According to DFT (PBEsol), orthorhombic CsPbBr3 [Pnma] has a V/N of 36.7 Å³/atom. In the lab, it shows a volume of 39.83 Å³/atom (diffraction).
At the DFT (PBEsol) level, ordered Ge0.5Si0.5O2 [#65] (-1.6% strain applied along the [100] axis) shows a hole conductivity effective mass (directional harmonic mean) of 1.232 m₀, a ΔE vs. the undeformed cell of 3.758 meV atom⁻¹ and an axial stress under uniaxial loading (tensile positive) of -8.371 GPa.
According to SCAN, CuAu-I ordered InGaAs2 [P-4m2] (+1.5% biaxial strain in the (001) plane) has a V/N of 25.8 Å³/atom.
According to DFT (PBEsol), GeSi2N4 [P21/m] (+1.5% biaxial strain in the (001) plane) has a V/N of 11.3 Å³/atom.
According to PET-OMAD-S (machine-learned potential), Ni3Sb [#194] (+1% (0001) biaxial strain) has a V/N of 12.6 Å³/atom. As measured, unstrained Ni3Sb (Pmmn) has a volume of 13.02 Å³/atom (diffraction).
According to LDA (VWN), CuMo [#129] has a density of states N(E) averaged over approximately E_F ± 0.2 eV of 0.611 states/eV per atom and a Fermi-surface average of v_F of 4.156 10⁵ m/s.
At the LAK level, a 2D form of ordered Hf0.5Zr0.5S2 (ε_biax = +1.5% in plane) shows an ionization potential (IP) of 6.94 eV.
According to r2SCAN meta-GGA, BiCuOTe [#129] (+2% (100) biaxial strain, out-of-plane dimension fixed) (remark: doubtful) has a density of states N(E) averaged over approximately E_F ± 0.2 eV of 0.070 states/eV per atom.
At the DFT (PBEsol) level, alpha-Ga2O3 [#167] (strained +3% in shear between [0001] and [1-100]) shows a calculated smallest direct gap of 2.913 eV. In experiments on unstrained Ga2O3 (corundum, R-3c), the smallest direct gap is 5.32 eV.
At the DFT (PBEsol) level, NSZr2 [#166] shows a mass density of 6.470 g/cm3, an average nearest-neighbour interatomic distance of 2.364 angstrom, an a-axis length of 3.386 angstrom, a lattice parameter c of 17.72 angstrom and an average of the 6 shortest interatomic distances from the S site of 2.666 angstrom.
At the DFT (PBEsol) level, PbFCl-type ClNdO shows a total magnetic moment per atom of 1.00 Bohr magnetons per atom.
At the DFT-LDA level, Cd3In2O8Si [#8] shows a calculated smallest direct gap of 0.203 eV.
According to DFT (PBE), Be3La2P4 [P-6m2] has an incompressibility of 67 GPa.
At the r2SCAN meta-GGA level, Bi2Br9Cs3 perovskite (+4.5% strain applied along the [1-100] axis) shows a calculated bandgap of 2.87 eV. As measured, unstrained Bi2Br9Cs3 (layered vacancy-ordered triple perovskite, P-3m1) has an optical gap of 2.58 eV (powder, 300 K, diffuse reflectance).
According to HSE06@PBE, LiNOSi [#29] has a calculated bandgap of 7.05 eV.
At the PET-OMat-S (machine-learned potential) level, Cl3NiRb [#194] (-2% (0001) biaxial strain) shows a lowest zone-center optical phonon frequency (negative if imaginary) of 30.64 cm^-1.